First-principles data

compound  space group  case  functional  remark  result  experiment
Mg₂SnSiN₄  I4̄2m  Si-site In (InSi), 1 in 5  PET-OMAD-S (machine-learned potential)  -  substitutional energy 4.48 eV  -
GeSiO₄(001)  P4̄2₁m  16.8 Å film  r2SCAN  -  CBM depth below vacuum 5.01 eV  -
intermetallic CuMn₂Sn₂  Pmma  -  HSE06  -  D(E) averaged from about 0.4 eV below to about 0.4 eV above EF 0.345 states/eV per atom; spin polarization near EF -6.80 %; max. atomic spin moment ms 4.141 μB  -
intermetallic Pt₇Cu  Fm3̄m  -  r2SCAN  -  lattice parameter along the a axis 7.807 Å  a = 7.789 Å (diffraction)
Sr₂MgS₃ (strontium magnesium sulfide)  P3̄m1  (101̄0) facet, 10.5 Å film  LDA  -  IP 4.32 eV  -
BaCa₂As₂O₈  R3̄  -  HSE06  -  calculated largest energy gap near the Fermi level 5.885 eV; calculated ε(lowest unoccupied) − ε(highest occupied) 5.885 eV  -
GaBAs₂  I4̄2d  Ga-site Be (BeGa), 1 in 16  r2SCAN  -  lattice parameter along the a axis 5.251 Å; c lattice constant 10.19 Å; mean dopant-site bond length (CN = 4) 2.274 Å; volume change per atom -0.882 %  -
intermetallic Ti₄CoAl₃  Cm  -  r2SCAN  -  E_form -0.24 eV atom⁻¹  -
La₃Cu₄P₄ (lanthanum copper phosphide)  Immm  neutral vacancy on the P sublattice (VP) (5-fold site), 33-atom cell  r2SCAN  -  mean radial shift ⟨Δr⟩ of the defect's first neighbours (negative if inward) -0.081 Å; maximum host-atom displacement 0.173 Å  -
intermetallic Ta₂Nb₂W₇Mo  P3m1  neutral vacancy on the W sublattice (VW) (next to 4 Ta and 4 W), 36-atom cell  r2SCAN  -  D(E) averaged from about 0.4 eV below to about 0.4 eV above EF 0.558 states/eV per atom  -
SnGe₅SSe₅  Pm  Se-site P (PSe) (site 5 of 5), 1 in 10  HSE06  doubtful: it includes the strain energy of another functional's geometry  substitutional energy 1.03 eV  -
Tl₂SeBr₆  I4/m  -  PBEsol  without LO-TO splitting  highest Γ-point phonon frequency 215 cm⁻¹  -
BaAg₄Sb₂ (barium silver antimonide)  P4₂/mnm  -  r2SCAN  -  volume 24.3 Å3/atom  -
AgSbSe₃  C2/m  -  PET-OMat-S (machine-learned potential)  -  lowest zone-center optical phonon frequency (negative if imaginary) 42.28 cm⁻¹  -
GaAlSe₂ (gallium aluminum selenide)  -  two-dimensional crystal  rSCAN  doubtful  CBM depth below vacuum 3.40 eV  -
intermetallic RhIn₂  -  (101̄0)-cut slab, about 13 Å thick, with Al for the outermost In  HSE06  -  D(E) averaged from about 0.2 eV below to about 0.2 eV above EF 0.324 states/eV per atom  -
Ga₅AlN₃Sb₃(010)  Cm  16.7 Å film  HSE06  -  mean NN distance 2.107 Å; film thickness t from the outermost nuclear positions 16.37 Å; separation of the closest pair of atoms 1.853 Å  -
Co4AlSi3Ge4  I-42m  -  LAK  -  D(E) averaged from about 0.4 eV below to about 0.4 eV above EF 0.464 states/eV per atom  -
Y₈C₃NS₄  R3̄m  neutral native Y interstitial (Yᵢ), 32-atom cell  r2SCAN  -  maximum host-atom displacement 0.403 Å  -
NbPtSe₂Te₂  -  two-dimensional crystal  rSCAN  -  D(E) averaged from about 0.4 eV below to about 0.4 eV above EF 0.483 states/eV per atom  -
monoclinic FeAsO4  P21/c  Ti substituting for Fe, 1 in 8  r2SCAN  not the ground state  cell spin magnetic moment 34 μB; max. atomic spin moment ms 3.953 μB  -
CaSO₄ (calcium sulphate)  I4₁/a  -  HSE06  -  calculated largest energy gap near the Fermi level 8.250 eV; calculated ε(lowest unoccupied) − ε(highest occupied) 8.250 eV  -
intermetallic CaAg₆In₆  C2/m  neutral C at an interstitial site (Cᵢ), 26-atom cell  r2SCAN  -  maximum host-atom displacement 0.381 Å  -
YHOSe  P21/m  (100) surface, 10.3 Å film  HSE06  -  CBM depth below vacuum 2.54 eV  -